We ran PBE+D3(BJ) on cubic cadmium selenide (space group F4̄3m) and found that its volume is 28.4 Å³/atom. When CdSe (P63mc) is measured, the volume is 28.05 Å³/atom (diffraction).

We ran GGA-PBEsol on wurtzite gallium(III) arsenide (-1.6% strain applied along the [11̄00] axis) and found that its lattice constant a is 3.968 Å, its lattice constant c is 6.624 Å, its density is 5.262 g/cm³, its mean distance to the nearest neighbour is 2.445 Å, its shortest distance from As to its first shell of neighbours is 2.445 Å and its longest distance from As to its first shell of neighbours is 2.470 Å. When unstrained GaAs (F-43m) is measured, the density is 5.32 g/cm³ (semi-insulating). When unstrained GaAs (P63mc) is measured, a = 3.989, c = 6.564 Å (powder).

When Co₂Fe₂N (space group P4/mmm) (ε_biax = -1.6% in the (001) plane) is calculated with r²SCAN, the density of states within about 0.2 eV of the Fermi level is 0.777 states/eV per atom, the spin polarisation near the Fermi level is -71.97 % and the largest spin moment on one atom is 2.691 μB.

We ran LDA on CCrNTi (space group Cm) (ε_biax = +1.5% in the (001) plane) and found that its net moment is 0.00 μB/atom.

We ran GGA-PBEsol on MoN₂Ta (space group P6̄) (+3% strain applied along the [112̄0] axis) and found that its density of states within about 0.4 eV of the Fermi level is 0.451 states/eV per atom, its energy relative to the unstrained cell is 8.712 meV/atom and its uniaxial stress, positive in tension is 8.616 GPa.

When AlBN₂ (space group P3m1) (biaxially strained by -4.5% in the (0001) plane, cell otherwise fixed) is calculated with GGA-PBEsol, the calculated band gap is 3.35 eV.

We ran PET-OMat-S (machine-learned potential) on O₂PbSeSn (space group P4/mmm) (remark: without LO-TO splitting) and found that its top optical phonon is 531 cm-1.

When an atomically thin sheet of GeSb₂Se₂Te₂ is calculated with rVV10, the lattice constant a is 4.176 Å, the mean distance to the nearest neighbour is 2.908 Å and the height between the outermost atoms is 11.02 Å.